DFT results

compound & space group & method & volume [Å^3/atom] & lab value \\
\hline
aluminum nitride & F-43m & MEAM (force field) & 10.4 & AlN (P63mc): volume = 10.43 Å³/atom (diffraction) \\